Calculated properties

| crystal | space group | case | method | remark | result | lab value |
|---|---|---|---|---|---|---|
| zinc-blende SiGe | F-43m | (110) surface, 9.8 Å film, hydrogen-capped | PBE | - | theoretical VBM–CBM gap 1.24 eV | Si0.5Ge0.5 (alloy, amorphous): optical gap = 1.45 eV (film, hydrogenated a-Si,Ge:H, about 50 at.% Ge, glow discharge, Tauc plot) |
| ReSTe | F-43m | (001) surface, 5.1 Å film | LDA | - | workfunction 5.00 eV | - |
| CoCu3Sn4 | P-3m1 | - | SevenNet-l3i5 (machine-learned potential) | - | polycrystalline shear modulus in the Voigt-Reuss-Hill approximation 16.93 GPa; VRH Young's modulus 47.82 GPa; elastic modulus C11 105.2 GPa; elastic modulus C12 94.44 GPa; elastic modulus C13 71.51 GPa; elastic modulus C33 134.1 GPa | - |
| orthorhombic PtPdSi2 | Pmc21, No. 26 | (010)-oriented surface, d_slab = 6.0 Å | r2SCAN+SOC | - | surface energy 2.06 J/m² | - |
| trigonal Hg2SeTe | P3m1, No. 156 | - | Stillinger-Weber (force field) | - | atomic volume 30.8 Å³ per atom | - |
| Al3Ni2 | R-3m | (0001) surface, 9.9 Å film | PBEsol | - | workfunction 4.34 eV | - |
| rock-salt InN | - | (001)-oriented surface, d_slab = 9.3 Å | PBE | doubtful | workfunction 4.22 eV | - |
| cubic Cd4Te3Se | P-43m, No. 215 | - | MACE-MPA-0 (machine-learned potential) | - | atomic volume 35.0 Å³ per atom | - |
| cubic CaHfIrZn | F-43m, No. 216 | (110)-oriented surface, d_slab = 4.7 Å | PBEsol | - | average nearest-neighbor distance ⟨dNN⟩ 2.661 Å; film thickness measured between the outermost atomic centers 3.574 Å; minimum interatomic distance 2.563 Å | - |
| beta-Ga2O3 | - | (001)-oriented surface, d_slab = 5.6 Å | PBEsol | - | surface energy 0.87 J/m² | - |
| tetragonal γ-LiAlO2 | - | (001)-oriented surface, d_slab = 7.9 Å | PW91 | doubtful: it includes the strain energy of another functional's geometry | surface energy 1.75 J/m² | - |
| tetragonal Ca2Au2Pb | P4/mbm, No. 127 | (100)-oriented surface, d_slab = 4.0 Å | LDA | - | surface energy 1.16 J/m² | - |
| trigonal Te | - | (0001)-oriented surface, d_slab = 6.0 Å | HSE06 | - | theoretical VBM–CBM gap 0.85 eV | bulk Te (P3121): band gap = 0.32 eV (298 K) |
| monoclinic MoSSe | Cm, No. 8 | - | PBE+D3(BJ) | - | lattice parameter a 12.46 Å; b 3.217 Å; lattice parameter c 11.12 Å; crystal density 6.225 g/cm3; average nearest-neighbor distance ⟨dNN⟩ 2.440 Å; conventional-cell β 97.67 ° | - |
| orthorhombic MgZn2O3 | Immm, No. 71 | (001)-oriented surface, d_slab = 18.0 Å | HSE06@PBE | - | theoretical VBM–CBM gap 2.63 eV | MgZn2O3 (alloy, P63mc): band gap = 3.99 eV (film, optical transmission) |
| alpha-Si3N4 | - | Bi_Si center (site 2 of 2), substitution level 1/12 | r2SCAN+D3(BJ) | - | theoretical widest DOS gap near the Fermi level EF 1.950 eV; theoretical energy gap between occupied and unoccupied states 0.184 eV | undoped Si3N4 (P31c): optical gap = 5.6 eV (powder, diffuse reflectance edge) |
| orthorhombic ScNiSi | Pnma, No. 62 | Hf_Sc center, x_Hf = 25% | r²SCAN | - | density of states N(E) averaged over approximately EF ± 0.4 eV 0.475 states/eV per atom | - |
| tetragonal ThOs2Si2 | I4/mmm, No. 139 | Ru_Os center, substitution level 1/10 | SevenNet-l3i5 (machine-learned potential) | - | ΔE_sub -0.46 eV | - |
| Mo2S3Se | Cm | sheet, 1 layer | PBE | doubtful: it includes the strain energy of another functional's geometry | E_form -0.84 eV per atom | - |
| orthorhombic Zr2TaNbN4 | Pmm2, No. 25 | - | vdW-DF-C09 | doubtful: it includes the strain energy of another functional's geometry | E_form -1.90 eV per atom | - |
| tetragonal Pt2GeSi | P4mm, No. 99 | (110)-oriented surface, d_slab = 9.8 Å | PBEsol | doubtful | density of states N(E) averaged over approximately EF ± 0.2 eV 0.165 states/eV per atom | - |
| orthorhombic CoCuSi2 | Pmn21, No. 31 | (010)-oriented surface, d_slab = 10.4 Å | PBE | - | surface energy 1.70 J/m² | - |
| cubic Ti2MoAl | Fm-3m, No. 225 | (110)-oriented surface, d_slab = 8.9 Å | PBEsol | - | average nearest-neighbor distance ⟨dNN⟩ 2.642 Å; film thickness measured between the outermost atomic centers 6.652 Å; minimum interatomic distance 2.544 Å | - |
| In3AsSb2 | Imm2 | - | PBEsol | - | lattice parameter a 4.515 Å; b 13.54 Å; lattice parameter c 6.364 Å | - |